Simulation summary

With PBEsol, we obtain for KNb3O8 (potassium triniobate) (Cmcm, orthorhombic) a ΔH_f of -2.67 eV per atom.
With MS2, we obtain for gupeiite (triiron silicide) a ΔH_f of -0.26 eV per atom. In experiments on Fe3Si (Fm-3m), the formation enthalpy is -93.8 kJ/mol (298 K).
Calculations on Ca3Al2Si3O12 (Ia-3d) with BEEF-vdW yield a longitudinal wave velocity v_l of 8.97 km/s, a shear wave velocity of 5.29 km/s and a Debye characteristic temperature of 791 K. Measurements on Ca3Al2Si3O12 (Ia-3d) find a longitudinal speed of sound of 9.29 km/s (grossular garnet, 300 K, isotropic average from elastic moduli), a transverse speed of sound of 5.453 km/s (grossular garnet, 300 K, isotropic average from elastic moduli) and a Debye temperature of 816 K (single crystal, from elastic constants, mean sound speed from measured single-crystal elastic constants).
With PBE+D3, we obtain for Ti2GeC MAX phase a stiffness matrix element C33 of 317 GPa, a stiffness matrix element C44 of 134 GPa and a stiffness matrix element C66 of 114 GPa.
Calculations on Heusler Ni2HfAl (Fm-3m) with revPBE+D3 yield a spin moment of nickel of 0.00 μB.
With MS2, we obtain for Mg3Al2Si3O12 garnet a cell length a of 11.432 Å. Experimentally, it has a = 11.441 Å (30 K, diffraction).
Calculations on Ba2GdInTe5 (Cmc21, orthorhombic) with rev-vdW-DF2 yield a V/N of 36.2 Å3/atom. Measurements on Ba2GdInTe5 (Cmc21) find a volume of 35.32 Å³/atom (153 K, diffraction).
Calculations on Bi3(TeO6)(BO3) (P63) with HSE06, corrected for spin-orbit coupling yield a computed minimum direct band gap of 3.77 eV.
With r2SCAN+D3, we obtain for rocksalt barium oxide a stiffness matrix element C33 of 138 GPa, a stiffness matrix element C44 of 34.1 GPa and a stiffness matrix element C66 of 34.1 GPa. In the lab, it shows a C44 of 34.4 GPa (rocksalt).
Calculations on CsSbS2 (P21/c, monoclinic) with B3LYP (remark: it relaxed far from the starting structure) yield a cell length a of 9.112 Å, a b lattice parameter of 10.105 Å, a c-axis length of 7.195 Å and a unit cell parameter beta of 90.50 degrees. As measured, it has a = 7.715, c = 7.059 Å (structure determination, on the paper's own axes).
With revPBE, we obtain for Sr2PbO4-type cadmium stannate a computed minimum direct band gap of 0.43 eV.
Calculations on AuCl3 (gold(III) chloride) (P21/c, monoclinic) with B3LYP (remark: it relaxed far from the starting structure) yield a cell length a of 11.223 Å, a b lattice parameter of 12.512 Å, a c-axis length of 7.190 Å and a unit cell parameter beta of 114.03 degrees. When it is measured, a = 6.57, b = 11.04, c = 6.44 Å (X-ray cell quoted from Acta Cryst. 11, on the paper's own axes).
With MS2, we obtain for black orthorhombic cesium lead iodide a cell length a of 9.000 Å, a b lattice parameter of 12.518 Å and a c-axis length of 8.565 Å. When CsPbI3 (Pnma) is measured, a = 10.45, b = 4.796, c = 17.76 Å (single crystal, 295 K, single-crystal X-ray diffraction, on the paper's own axes).
Calculations on tetragonal lead tungstate with HSE06 yield a ΔH_f of -1.89 eV per atom. Measurements on it find a formation enthalpy of -1121.3 kJ/mol (tetragonal, 298 K).
With PBE+D3, Reuss's bound, as under hydrostatic pressure, we obtain for hcp zinc (P63/mmc, hexagonal) a K_0 of 76 GPa. In experiments on Zn (P63/mmc), the bulk modulus is 72 GPa (293 K).
Calculations on Ni3S4 (Fd-3m) with RPBE yield a ΔH_f of -0.28 eV per atom. In experiments on Ni3S4 (Fd-3m), the formation enthalpy is -301.2 kJ/mol (298 K).
Calculations on Tl2SnS3 (C2/m, monoclinic) with HSE06 yield a computed minimum direct band gap of 1.81 eV. As measured, Tl2SnS3 (C2/m) has a band gap of 1.44 eV (monoclinic).
With HSEsol, we obtain for hexagonal magnesium diboride (remark: without LO-TO splitting) a maximum zone-center phonon frequency (no LO-TO splitting) of 740 1/cm.
With r2SCAN-L, we obtain for NiPS3 (nickel phosphorus trisulfide) (C2/m, monoclinic) a cell length a of 5.857 Å, a b lattice parameter of 10.145 Å, a c-axis length of 7.137 Å and a unit cell parameter beta of 106.44 degrees. As measured, NiPS3 (C2/m) has a = 5.808, b = 10.095, c = 6.63 Å (powder X-ray diffraction, on the paper's own axes).
Calculations on tetragonal perovskite lead titanate with r2SCAN+rVV10 yield a computed electronic band gap of 2.04 eV.
Calculations on zircon-type bismuth vanadate with revPBE yield a computed minimum direct band gap of 2.79 eV.
With revTPSS, we obtain for cubic rubidium borohydride (F-43m, cubic) a stiffness matrix element C33 of 27.6 GPa, a stiffness matrix element C44 of 5.7 GPa and a stiffness matrix element C66 of 5.7 GPa.
With LDA, we obtain for alpha-alumina (R-3c, rhombohedral) a static dielectric constant κ of 10.0. Experimentally, it has a static permittivity of 9 (ceramic, 95% density).
With LDA, we obtain for Ba3Ta2Se9 (P21/c, monoclinic) a cell length a of 7.157 Å, a b lattice parameter of 12.136 Å, a c-axis length of 17.234 Å and a unit cell parameter beta of 97.48 degrees. As measured, Ba3Ta2Se9 (P21/c) has a = 7.358, b = 12.374, c = 17.593 Å (monoclinic Ba3TM2Se9 type, 273 K, single-crystal XRD, on the paper's own axes).
Calculations on InPS4 (I-4, tetragonal) with optB88-vdW yield a V/N of 24.6 Å3/atom. When InPS4 (I-4) is measured, the volume is 23.87 Å³/atom (diffraction).
With PBE+D3, we obtain for Rh (rhodium) (Fm-3m, cubic) an effective isotropic shear modulus μ of 169 GPa, a Young's modulus of a randomly oriented polycrystal of 422 GPa, a ν_iso of 0.252, a stiffness matrix element C11 of 450 GPa, a stiffness matrix element C12 of 200 GPa and a stiffness matrix element C13 of 200 GPa. Measurements on Rh (Fm-3m) find a shear modulus of 150 GPa (fcc, 293 K), a Young's modulus of 378.93 GPa (polycrystal, 298 K), a Poisson's ratio of 0.26 (fcc, 293 K), a C11 of 413 GPa (fcc, 300 K) and a C12 of 193.5 GPa (single crystal, 300 K).
With PBE+D3, we obtain for alpha-Ce3Al a total magnetic moment per atom of 0.00 μ_B/atom.
With r2SCAN+D3, we obtain for EuPd2Si2 (I4/mmm, tetragonal) a V/N of 17.4 Å3/atom.
Calculations on orthorhombic germanium disulfide (Fdd2, orthorhombic) with PBE+D3 yield a computed minimum direct band gap of 2.35 eV.
With optB88-vdW, we obtain for LuNi2B2C (I4/mmm) a V/N of 10.6 Å3/atom.
Calculations on Co2Al5 (P63/mmc) with revPBE+D3 yield a total magnetic moment per atom of 0.00 μ_B/atom.
Calculations on monoclinic nickel diphosphide with PBE0 yield a cell length a of 6.468 Å, a b lattice parameter of 5.568 Å, a c-axis length of 5.595 Å and a unit cell parameter beta of 119.12 degrees. In experiments on it, a = 6.374, b = 5.616, c = 5.629 Å (single crystal, 100 K, single-crystal X-ray diffraction, on the paper's own axes).